Task: estimate the HSE06@PBE result for β-BiKS₂ (at the lattice parameters of TlBiS₂).
Answer: computed Eg (direct) 2.421 eV
Experiment gives unstrained BiKS2 (alloy, Fm-3m) a band gap of 1.23 eV (diffuse reflectance).

Q: What does Stillinger-Weber (force field) give for ZnSe (+0.75% biaxial strain parallel to (001))?
A: The E(ε) − E(0) is 0.739 meV per atom and the average in-plane stress (tensile positive) is 0.698 GPa.

Task: estimate the rev-vdW-DF2 result for tetragonal Sn₂Ag₂Sr [No. 139].
Answer: ΔEf -0.3 eV/atom

Task: estimate the r²SCAN result for TiNb2Al [P4/mmm].
Answer: C44 58.50 GPa, ħω_p (directional average) 4.310 eV, basal-plane Drude plasma energy ħω_p 4.226 eV, intraband plasma frequency ωp (E ∥ c) 4.474 eV, direction-averaged ρλ 9.486 10⁻¹⁶ Ω m² and resistivity–mean free path product in the basal plane 9.172 10⁻¹⁶ Ω m²

Task: estimate the RPBE result for rocksalt ZnO.
Answer: computed E_gap 0.6 eV
When ZnO (P63mc) is measured, the band gap is 3.2 eV (bulk).

Task: estimate the r²SCAN result for beta-cristobalite SiO₂ [No. 122] (under an applied pressure of 8 GPa).
Answer: electron effective mass 0.48 mₑ
When SiO2 (amorphous) is measured, the electron mass is 0.5 m_e (film, tunnelling effective mass, thermally grown thin oxide, Fowler-Nordheim tunnelling).

Q: What does LDA give for fluorite-type CoSi2 [Fm-3m] (+2% uniaxial strain along [110])?
A: The density of states within about 0.2 eV of the Fermi energy is 0.338 states/eV per atom, the Fermi-surface average of vF is 7.509 10⁵ m/s, the ħω_p (directional average) is 6.508 eV, the direction-averaged ρλ is 9.173 10⁻¹⁶ Ω m², the E(ε) − E(0) is 3.680 meV per atom and the axial stress under uniaxial loading (tensile positive) is 4.827 GPa.
In the lab, unstrained CoSi2 (Fm-3m) shows a plasma energy of 5.8 eV (optical).

Q: What does GGA-PBEsol give for bct In (+0.5% biaxial strain parallel to (001))?
A: The ρ(300 K) is 8 μΩ-cm.
In the lab, unstrained In (body-centered tetragonal, I4/mmm) shows a resistivity of 8 μΩ cm (273 K).

Task: estimate the GLLB-SC result for trigonal CdBeSSe [No. 156] (-2.25% biaxial strain parallel to (0001)).
Answer: computed E_gap 1.8 eV

Q: What does PET-OMAD-S (machine-learned potential) give for rhombohedral ZnMgO₂ [No. 166] (remark: without LO-TO splitting)?
A: The maximum zone-center phonon frequency (no LO-TO splitting) is 535 cm-1.

Task: estimate the MACE-MPA-0 (machine-learned potential) result for face-centered cubic Zr.
Answer: atomic volume 23 Å3/atom
Measurements on Zr (Im-3m) find a volume of 23.72 Å³/atom (diffraction).

Task: estimate the GGA-PBEsol result for cubic K₄IF₃ [No. 221].
Answer: transverse elastic wave velocity in the polycrystal 2.046 km s⁻¹ and Debye temperature derived from elastic moduli 222.8 K

Task: estimate the WC result for alpha-Hf (under an applied pressure of 3 GPa).
Answer: density of states within about 0.2 eV of the Fermi energy 0.789 states/eV per atom and Fermi-surface average of vF 3.498 10⁵ m/s

Task: estimate the GGA-PBEsol result for hexagonal MoTiN₂ [No. 187] (at the lattice parameters of HfMoN₂) (remark: doubtful).
Answer: ρ(300 K) 123 μΩ-cm

Q: What does PBEsol+D3(BJ) give for Na2Au [I4/mcm]?
A: The ΔEf is -0.2 eV/atom.

Q: What does PBEsol on HSE06 bands+SOC give for GaN (+1.6% biaxial strain parallel to (112̄0))?
A: The orientation-averaged electron mobility at room temperature is 1764 cm2/V·s, the μn (∥ strain plane, avg., 300 K) is 1793 cm2/V·s, the electron mobility μe normal to the strain plane at room temperature is 1705 cm2/V·s, the directionally averaged hole mobility at room temperature is 121.1 cm2/V·s, the 300 K average hole mobility in the plane of the applied strain is 47.66 cm2/V·s and the hole mobility perpendicular to the strained plane at room temperature is 268.1 cm2/V·s.
When unstrained GaN (P63mc) is measured, the electron mobility is 1000 cm²/(V s) (bulk). When unstrained GaN (wurtzite, P63mc) is measured, the hole mobility is 30 cm²/(V s) (300 K).

Task: estimate the GGA-PBEsol result for hcp Li [No. 194].
Answer: bulk modulus B 14 GPa
In experiments on Li (Im-3m), the bulk modulus is 11.1 GPa (polycrystal, 295 K, ultrasonic pulse-echo).

Task: estimate the GGA-PBEsol result for O3-CoNaO₂ [No. 166] (+1% biaxial strain parallel to (0001)) (remark: doubtful).
Answer: directional harmonic mean hole mass ⟨1/mh*⟩⁻¹ 5.272 mₑ

Q: What does LDA give for rock-salt SrSe [Fm-3m] (remark: without LO-TO splitting)?
A: The maximum zone-center phonon frequency (no LO-TO splitting) is 144 cm-1.
When it is measured, the zone-centre TO phonon is 141 cm⁻¹.

Q: What does rSCAN give for tetragonal Al₂AsSb [No. 115]?
A: The minimum optical phonon frequency ω_min at the Γ point (imaginary modes negative) is 86.77 cm-1.

Task: estimate the LDA result for cristobalite-type BAsO₄ [No. 82] (under an applied pressure of 5 GPa) (remark: doubtful).
Answer: directional harmonic mean hole mass ⟨1/mh*⟩⁻¹ 2.833 mₑ

Task: estimate the r²SCAN result for HfSiC2 [P-4m2] (+0.75% biaxial strain in the (001) plane).
Answer: E(ε) − E(0) 1.272 meV per atom and average in-plane stress (tensile positive) 2.037 GPa

Task: estimate the PBE+D3(BJ) result for cubic Cu₂O [No. 224] (+0.5% uniaxial deformation along [001]).
Answer: atomic volume 13 Å3/atom
As measured, unstrained Cu2O (Pn-3m) has a volume of 12.97 Å³/atom (diffraction).

Q: What does GGA-PBEsol give for wurtzite CdSe [P63mc] (-3% biaxial strain in the (0001) plane)?
A: The electron effective mass is 0.05 mₑ.
Measurements on unstrained CdSe (wurtzite, P63mc) find an electron mass of 0.13 m_e (300 K).

Task: estimate the GGA-PBEsol result for ScInN2 [P-4m2].
Answer: a-axis lattice constant 3.494 Å, unit cell dimension c 4.834 Å, mass per unit volume 5.284 g/cm3, average nearest-neighbor distance 2.107 Å, shortest N–neighbor distance in the first coordination shell 2.088 Å and distance from N to its farthest first-shell neighbor 2.162 Å

Q: What does GGA-PBE give for Ti2CAl MAX phase [P63/mmc]?
A: The atomic volume is 14 Å3/atom.

Q: What does r²SCAN give for rhombohedral In₂ScAlN₄ [No. 166]?
A: The electron effective mass is 0.56 mₑ.

Q: What does GW (G₀W₀@PBE) give for trigonal AlBP₂ [No. 156]?
A: The computed E_gap is 1.1 eV.

Task: estimate the r²SCAN result for tetragonal Ga₃Nb [No. 139].
Answer: atomic volume 16 Å3/atom
In experiments on it, the volume is 15.65 Å³/atom (293 K, diffraction).

Task: estimate the AM05 result for rhombohedral AlScN₂ [No. 166] (-0.8% biaxial strain parallel to (0001)).
Answer: computed Eg (direct) 2.458 eV

Task: estimate the GGA-PBE result for tetragonal TaP [No. 109] (under an applied pressure of 2 GPa).
Answer: atomic volume 16 Å3/atom

Q: What does LDA give for zincblende BeS (+2.4% uniaxial deformation along [111])?
A: The directional harmonic mean hole mass ⟨1/mh*⟩⁻¹ is 0.454 mₑ, the E(ε) − E(0) is 4.815 meV per atom and the axial stress under uniaxial loading (tensile positive) is 4.655 GPa.